Computed values

K2TaNbO6 (P4/mmm), chlorine substituting for oxygen (ClO) (next to 2 Ta), Cl doping level: 8.33% | GGA-PBEsol | computed occupied-unoccupied gap 0.000 eV
FeI2 (P-3m1) | r²SCAN+rVV10 | density of states within about 0.4 eV of the Fermi energy 0.740 states/eV per atom | maximum spin magnetic moment on a single atom 3.495 μ_B; vs experiment: ordered moment 3.7 μB (for Fe)
Al7Te10 (R32), neutral tellurium vacancy defect (VTe) (site 1 of 5), 34-atom supercell | PBE+D3(BJ) | computed largest eigenvalue gap in the neighborhood of the Fermi level 0.733 eV | computed occupied-unoccupied gap 0.733 eV
Ta2NbMoC3 (Pm) | GGA-PBEsol | average distance d_avg from Nb to the 3 nearest atoms 2.164 Å | average distance d_avg from Mo to the 3 nearest atoms 2.130 Å
Ba3SrAl2Nb2O12 (I4mm) | r2SCAN meta-GGA | volumetric mass density 6.104 g/cm^3 | mean nearest-neighbor separation 2.120 Å | lattice parameter a 5.647 Å | c-axis length 15.89 Å | average distance d_avg from Sr to the 12 nearest atoms 2.807 Å | average distance d_avg from Ba to the 12 nearest atoms 2.830 Å
ScInAl2N4 (Pm) | PET-OMAD-S (machine-learned potential) | incompressibility 161 GPa
MoReS2Te2 (Imm2) | revTPSS | density of states within about 0.4 eV of the Fermi energy 0.421 states/eV per atom
SrCdF4 (R-3m), (11-20) slab, 4.0 Å thick | DFT-LDA (remark: doubtful: it includes the strain energy of another functional's geometry) | E_surf 0.6 J/m^2
In2GaAs3 (P3m1), (11-20) slab, 6.3 Å thick | GGA-PBEsol | conduction band minimum below the vacuum level 4.7 eV
LaCu2InO4 (C2/m), (010) slab, 3.6 Å thick | GGA-PBE | conduction band minimum below the vacuum level 3.3 eV
t-LaNbO4, (001) slab, 8.8 Å thick | GGA-PBEsol | ionization potential 6.9 eV
ordered PdGe0.5Si0.5 (P21) | GGA-PBE | lattice parameter a 4.963 Å | lattice parameter b 4.722 Å | c-axis length 5.419 Å | volumetric mass density 8.249 g/cm^3 | mean nearest-neighbor separation 2.501 Å | β angle of the conventional unit cell 96.35 deg